DFT results

Task: estimate the r2SCAN+rVV10 result for tetragonal CsBrClF (P4mm, No. 99).
Answer: net magnetic moment μ 0.00 μB per atom

Q: What does HSE06 give for orthorhombic Cd₂AlSbSe₂ (Pmn2₁, No. 31)?
A: The net magnetic moment μ is 0.00 μB per atom.

Q: What does r²SCAN give for tetragonal CsPd₂Si₂ (I4/mmm, No. 139)?
A: The net magnetic moment μ is 0.00 μB per atom.

Q: What does r2SCAN+D4 give for orthorhombic LiBiO₂ (Pnma, No. 62)?
A: The net magnetic moment μ is 0.00 μB per atom.

Q: What does PBE give for rhombohedral CsNa₂Bi (R3̄m, No. 166)?
A: The net magnetic moment μ is 0.00 μB per atom.

Q: What does PBE give for Fe3GeTe2 (P63/mmc)?
A: The net magnetic moment μ is 1.05 μB per atom.
In experiments on Fe3GeTe2 (P63/mmc), the saturation moment per atom is 0.7391 μB (2 K, vibrating-sample magnetometry).

Task: estimate the r²SCAN result for tetragonal BaRhH₂ (P4/mmm, No. 123).
Answer: net magnetic moment μ 0.00 μB per atom

Task: estimate the r²SCAN result for cubic AuZnIn (F4̄3m, No. 216).
Answer: net magnetic moment μ 0.00 μB per atom

Task: estimate the PBEsol result for Zr6TcAs2 (P-62m).
Answer: net magnetic moment μ 0.00 μB per atom

Task: estimate the r²SCAN result for Ti3ZnB4 (P-6m2).
Answer: net magnetic moment μ 0.00 μB per atom

Q: What does r2SCAN+rVV10 give for trigonal Li₃AcBi₂ (P3̄m1, No. 164)?
A: The net magnetic moment μ is 0.00 μB per atom.

Task: estimate the r²SCAN result for NaCa(CN2)(N3) (P2/m).
Answer: net magnetic moment μ 0.00 μB per atom

Q: What does PBEsol give for cubic Pd₄CuAl₃ (Im3̄m, No. 229)?
A: The net magnetic moment μ is 0.00 μB per atom.

Q: What does r²SCAN give for orthorhombic PrAcO₂Te (Pmmn, No. 59) (remark: 4f moments left out)?
A: The net magnetic moment μ is 0.00 μB per atom.

Task: estimate the r2SCAN+rVV10 result for AuCu3-type ScIn₃.
Answer: net magnetic moment μ 0.00 μB per atom

Task: estimate the r²SCAN result for La2NSeF (I-4m2).
Answer: net magnetic moment μ 0.00 μB per atom

Task: estimate the PBEsol result for orthorhombic Co₃SiP₅ (Pmn2₁, No. 31).
Answer: net magnetic moment μ 0.00 μB per atom

Q: What does r²SCAN give for trigonal Eu₃MgSi₂O₈ (P3̄, No. 147) (remark: the magnetic order is undecided)?
A: The net magnetic moment μ is 1.50 μB per atom.

Q: What does r2SCAN+rVV10 give for rhombohedral NiPtTe₂ (R3m, No. 160)?
A: The net magnetic moment μ is 0.00 μB per atom.

Q: What does r²SCAN give for cubic Ta₆NbAl (Pm3̄, No. 200)?
A: The net magnetic moment μ is 0.00 μB per atom.

Q: What does r²SCAN give for tetragonal Li₂Ag₅In (I4/mmm, No. 139)?
A: The net magnetic moment μ is 0.00 μB per atom.

Task: estimate the r2SCAN+D3 result for trigonal CaAlSiH (P3̄m1, No. 164).
Answer: net magnetic moment μ 0.00 μB per atom

Q: What does r2SCAN+rVV10 give for tetragonal RhTaO₄ (P4̄2₁m, No. 113)?
A: The net magnetic moment μ is 0.00 μB per atom.

Task: estimate the r²SCAN result for Be(OH)F (Pna21).
Answer: net magnetic moment μ 0.00 μB per atom